tetragonal CaTa2Ru3 in P4/mmm | r2SCAN meta-GGA | B0 152 GPa
chalcopyrite AgGaS2 in I-42d, (110) surface | r2SCAN meta-GGA | molecular CH4 adsorption energy (DFT, r2SCAN) -0.10 eV
tetragonal ZrNiAu in I4mm | r2SCAN meta-GGA | V/N 16.6 A^3/atom
monoclinic Pb2SiSe4 in P2_1/c | r2SCAN+rVV10 | formation energy per atom -0.61 eV per atom
delafossite LaCuO2 | HSE06 hybrid DFT | calculated minimum vertical gap between the valence and conduction bands 3.94 eV | calculated band gap with SOC 3.85 eV
Zr3NiAs2 in Pnma | r2SCAN meta-GGA | V/N 18.0 A^3/atom
Sr2CrReO6 in Fm-3m | r2SCAN meta-GGA | max. atomic moment 2.19 μ_B | magnetization 0.10 T | absolute DOS spin polarization at EF 100 % [expt.: Sr2CrReO6 (Fm-3m): saturation moment per atom = 0.129 μB (film, magnetometry)]
Cu3AsSe4 in I-42m, (102) surface | r2SCAN+rVV10 | γ_surf 0.44 J/m2
tetragonal Li2CaGeO4 in I-42m | r2SCAN+rVV10 | formation energy per atom -2.50 eV per atom
tetragonal HfSeI in P4_2/mmc, (100) face | r2SCAN+rVV10 | work function 5.34 eV
YIrGe2 in Immm | r2SCAN meta-GGA | G 61 GPa | E-modulus 158 GPa
orthorhombic HfAl in Pnma, (010) face | r2SCAN meta-GGA | γ_surf 1.87 J/m2
Ba7ZnAs16S32 in P1 | HSEsol | calculated VBM–CBM gap 2.21 eV
orthorhombic BaZnGeS4 in I222 | r2SCAN+U ΔSCF, scaled to measurement | estimated lowest 4f→5d absorption energy of Ce³⁺ 3.16 eV
Zr5As2Te4 in C2/m | r2SCAN+D4 (remark: the magnetic order is undecided) | total magnetic moment per atom 0.04 Bohr magnetons per atom
monoclinic Sc8C2N3 in C2/m, (221) face | r2SCAN meta-GGA | γ_surf 1.25 J/m2
CuPt-ordered Ga2AsP in R3m | r2SCAN+rVV10 | total magnetic moment per atom 0.00 Bohr magnetons per atom
orthorhombic Ba3Pt2Zn in Pnma | r2SCAN meta-GGA | B0 33 GPa
monoclinic Ga2O3 | r2SCAN+rVV10, averaged at 300 K | mean hole effective mass mh* 3.37 m_0
Ba4Sn11RuO16 in P1 | HSEsol | total magnetic moment per atom 0.00 Bohr magnetons per atom
wurtz-stannite Cu2MgSiS4 | the study of doping limits (r2SCAN+rVV10, against HSE06's band edges) | depth of the n-type pinning level below the bottom of the conduction band 2.044 eV | lowest Fermi level attainable by p-type doping, referenced to the VBM 0.14 eV
orthorhombic CoNiSi in Pnma, double counting: fixed, kelvin: 600 | r2SCAN+DMFT at 600 K with a fixed double counting, paramagnetic | calculated paramagnetic-phase band gap from dynamical mean-field theory 0.0 eV
cubic CaCu3Ti4O12 in Im-3, neutral O vacancy, oxygen-rich environment | DFT (PBEsol) | formation energy E_f 2.81 eV
Mn3Ni12As in Im-3m, (110) surface | r2SCAN meta-GGA | γ_surf 2.14 J/m2